We ran r2SCAN+D3(BJ)-ATM on chalcopyrite LiInTe2 in I-42d and found that its E_form is -0.77 eV atom⁻¹.

When Mn3WO6 in R-3 is calculated with GW (G0W0 from r2SCAN) (remark: not the ground state), the calculated electronic band gap is 2.17 eV.

When BaMg2P2O8 in P-3 (-3% biaxial strain in the (0001) plane, other dimensions held) is calculated with HSE03, the calculated electronic band gap is 6.64 eV.

When PtTe2 in Pa-3 is calculated with DFT-LDA, the bulk modulus K is 110 GPa.

When LaIr2Zn2 in I4/mmm is calculated with HSE06 hybrid DFT (remark: without LO-TO splitting), the highest phonon wavenumber at q = 0 (without LO–TO splitting) is 192 cm^-1.

We ran r2SCAN meta-GGA on In2Al5As4P3 in R3m and found that its calculated electronic band gap is 1.11 eV.

We ran N12 on chalcopyrite ZnSnAs2 in I-42d (+1.5% biaxial strain in the (001) plane) and found that its mean atomic volume is 25.4 A^3/atom. Measurements on unstrained ZnSnAs2 (I-42d) find a volume of 25.04 Å³/atom (diffraction).

We ran DD-RSH-CAM on Ca2ScBiO6 in Fm-3m and found that its calculated direct band gap is 5.257 eV.

We ran r2SCAN+rVV10 on TiMoSe4 in P2/m and found that its E_form is -0.87 eV atom⁻¹.

We ran SOGGA on CrPt2 in Immm (on the lattice of NbPt2) and found that its density of states N(E) averaged over approximately E_F ± 0.2 eV is 1.343 states/eV per atom, its mean magnitude of the group velocity on the Fermi surface is 3.077 10⁵ m/s, its spin polarization around the Fermi energy is 47.84 % and its highest spin magnetic moment among all atomic sites is 2.043 Bohr magnetons.

When AlGaTeSSe in Pc (+1.12% shear strain between [100] and [010]) is calculated with r2SCAN meta-GGA, the calculated electronic band gap is 2.27 eV.

When Hf2VIn in P4/mmm is calculated with r2SCAN meta-GGA, the mean atomic volume is 19.6 A^3/atom.

When V3WCo2Ge3 in Amm2 is calculated with HSE06 hybrid DFT, the mean atomic volume is 13.2 A^3/atom.

We ran r2SCAN meta-GGA on Pt7Al in Fm-3m (+2% uniaxial strain along [111]) and found that its mean atomic volume is 15.1 A^3/atom.

When Ti2PtNiSi2 in R3m is calculated with DFT-LDA, the calculated electronic band gap is 0.90 eV.

We ran DFT (PBEsol) on Ta3Nb4Fe in P4/mmm (spins ferromagnetic) and found that its E_form is -0.01 eV atom⁻¹.